Computed values

Calculations on HfZrCoSi2 (I-4m2) with LDA yield an elastic constant C13 of 125.2 GPa, an elastic constant C33 of 246.3 GPa, an elastic constant C44 of 18.97 GPa, a largest on-site spin moment of 0.498 μB, a MAE per atom (> 0 for easy axis) of 0.046 meV/atom and a magnetocrystalline anisotropy constant K (K > 0 for an easy axis) of 0.464 MJ/m³.
With PBEsol, we obtain for LaYSbP (R3m) an elastic constant C13 of 55.59 GPa, an elastic constant C33 of 110.0 GPa, an elastic constant C44 of 60.13 GPa, a ν (Hill average) of 0.266, a longitudinal acoustic velocity (polycrystalline average) of 4.648 km/s and a shear sound speed (polycrystalline) of 2.624 km/s.
Calculations on RaMgAsH (P3m1) with PBEsol yield an elastic constant C13 of 23.75 GPa, an elastic constant C33 of 42.25 GPa, an elastic constant C44 of 32.74 GPa, a ν (Hill average) of 0.232, a longitudinal acoustic velocity (polycrystalline average) of 3.588 km/s and a shear sound speed (polycrystalline) of 2.120 km/s.
With PBEsol, we obtain for Ta5Mn4Fe (P4/mmm) an elastic constant C13 of 150.6 GPa, an elastic constant C33 of 465.4 GPa, an elastic constant C44 of 81.55 GPa, a largest on-site spin moment of 0.836 μB, a ν (Hill average) of 0.317 and a longitudinal acoustic velocity (polycrystalline average) of 5.301 km/s.
Calculations on ZrMn6GaSn5 (P-6m2) with PBEsol yield an elastic constant C13 of 55.31 GPa, an elastic constant C33 of 279.4 GPa, an elastic constant C44 of 67.85 GPa, a largest on-site spin moment of 2.294 μB, a ν (Hill average) of 0.235 and a longitudinal acoustic velocity (polycrystalline average) of 5.388 km/s.
Calculations on CoPdSn2 (P-3m1) with vdW-DF yield an elastic constant C13 of 66.78 GPa, an elastic constant C33 of 144.2 GPa, an elastic constant C44 of 58.63 GPa, a ν (Hill average) of 0.342, a longitudinal acoustic velocity (polycrystalline average) of 4.012 km/s and a shear sound speed (polycrystalline) of 1.967 km/s.
Calculations on MnFeHfSi2 (I-4m2) with LDA yield an elastic constant C13 of 165.0 GPa, an elastic constant C33 of 277.6 GPa, an elastic constant C44 of 94.17 GPa, a largest on-site spin moment of 1.638 μB, a MAE per atom (> 0 for easy axis) of 0.064 meV/atom and a magnetocrystalline anisotropy constant K (K > 0 for an easy axis) of 0.780 MJ/m³.
Calculations on Li2TeI6 (R-3) with HSE06+D3 yield an elastic constant C13 of 2.89 GPa, an elastic constant C33 of 10.74 GPa, an elastic constant C44 of 2.65 GPa and a ν (Hill average) of 0.246.
Calculations on Ga2CS (I-42d) (at the lattice parameters of Al2CS) with PBEsol yield an elastic constant C13 of 99.96 GPa, an elastic constant C33 of 184.9 GPa, an elastic constant C44 of 94.16 GPa, a ν (Hill average) of 0.273, a longitudinal acoustic velocity (polycrystalline average) of 6.608 km/s and a shear sound speed (polycrystalline) of 3.693 km/s.
Calculations on Ba2IrAl (R3m) with r2SCAN yield an elastic constant C13 of 5.25 GPa, an elastic constant C33 of 24.59 GPa, an elastic constant C44 of 1.26 GPa, a ν (Hill average) of 0.383, a longitudinal acoustic velocity (polycrystalline average) of 2.198 km/s and a shear sound speed (polycrystalline) of 0.958 km/s.
Calculations on BaSrSbI (R3m) with PBEsol yield an elastic constant C13 of 16.22 GPa, an elastic constant C33 of 29.88 GPa, an elastic constant C44 of 15.38 GPa, a ν (Hill average) of 0.263, a longitudinal acoustic velocity (polycrystalline average) of 2.924 km/s and a shear sound speed (polycrystalline) of 1.658 km/s.
With r2SCAN, we obtain for CaMgC2N4 (R-3m) an elastic constant C13 of 62.15 GPa, an elastic constant C33 of 305.8 GPa, an elastic constant C44 of 5.74 GPa and a ν (Hill average) of 0.386.
With r2SCAN, we obtain for CdAlPTe (R3m) an elastic constant C13 of 35.84 GPa, an elastic constant C33 of 128.2 GPa, an elastic constant C44 of 22.53 GPa, a ν (Hill average) of 0.298, a longitudinal acoustic velocity (polycrystalline average) of 4.567 km/s and a shear sound speed (polycrystalline) of 2.451 km/s.
As measured, Sr3Fe2O4Cl2 (I4/mmm) has an ordered moment of 2.82 μB (for Fe). Calculations on Sr3Fe2O4Cl2 (I4/mmm) with PBEsol yield an elastic constant C13 of 40.95 GPa, an elastic constant C33 of 69.90 GPa, an elastic constant C44 of 38.88 GPa, a largest on-site spin moment of 2.815 μB, a ν (Hill average) of 0.235 and a longitudinal acoustic velocity (polycrystalline average) of 5.101 km/s.
With r2SCAN, we obtain for MgB2Se4 (I4/m) an elastic constant C13 of 10.13 GPa, an elastic constant C33 of 152.8 GPa, an elastic constant C44 of 16.89 GPa, a ν (Hill average) of 0.217, a longitudinal acoustic velocity (polycrystalline average) of 4.051 km/s and a shear sound speed (polycrystalline) of 2.436 km/s.
With PBEsol, we obtain for MgSnCl6 (R-3) an elastic constant C13 of 20.23 GPa, an elastic constant C33 of 62.59 GPa, an elastic constant C44 of 23.92 GPa, a longitudinal acoustic velocity (polycrystalline average) of 4.053 km/s, a shear sound speed (polycrystalline) of 2.436 km/s and a Debye temperature from elastic constants of 280.9 K.